At the r2SCAN level, La3NiGa3 in C2/m shows a V/N of 24.7 A^3/atom.

According to r2SCAN, rhombohedral B$_{4}$C has a V/N of 7.4 A^3/atom.

At the r2SCAN level, AgZn$_{3}$F$_{8}$ (silver zinc fluoride) in Cm, no. 8 shows a V/N of 13.3 A^3/atom.

At the r2SCAN level, intermetallic Nb$_{2}$V$_{3}$Ir in P6$_{3}$/mmc, no. 194 shows a V/N of 15.2 A^3/atom.

According to r2SCAN, Nb$_{25}$S$_{48}$ (niobium sulfide) in Cm, no. 8 has a V/N of 20.0 A^3/atom.

According to r2SCAN+rVV10, Y$_{7}$CoCl$_{12}$ (yttrium cobalt chloride) in R$\bar{3}$, no. 148 has a V/N of 27.1 A^3/atom.

According to r2SCAN+U, RbPuCl$_{5}$ (rubidium plutonium chloride) in C2/c, no. 15 has a V/N of 34.5 A^3/atom.

At the r2SCAN level, Ba$_{2}$MgCu$_{3}$As$_{4}$ (barium magnesium copper arsenide) in P$\bar{4}$m2, no. 115 shows a V/N of 21.0 A^3/atom.

At the r2SCAN level, intermetallic SrCu$_{5}$Al$_{7}$ in Imm2, no. 44 shows a V/N of 15.2 A^3/atom.

According to r2SCAN+rVV10, Na$_{6}$Sn$_{2}$Se$_{7}$ (sodium tin selenide) in C2/c, no. 15 has a V/N of 27.4 A^3/atom. Experiment gives it a volume of 28.09 Å³/atom (diffraction).

According to r2SCAN, Sc$_{8}$As$_{3}$PTe$_{4}$ in R$\bar{3}$m, no. 166 has a V/N of 22.7 A^3/atom.

According to r2SCAN, YMg9Cu2 in I41/amd has a V/N of 21.0 A^3/atom.

According to r2SCAN+rVV10, BaZnSb$_{2}$ (barium zinc antimonide) in Pnma, no. 62 has a V/N of 30.0 A^3/atom.

At the r2SCAN level, V3MnRh6 in P21/m shows a V/N of 13.6 A^3/atom.

At the r2SCAN level, Sc$_{6}$Ru$_{5}$Ge (scandium ruthenium germanide) in Immm, no. 71 shows a V/N of 16.6 A^3/atom.

At the r2SCAN level, Ti2Ir5GaB2 in P4/mbm shows a V/N of 12.9 A^3/atom.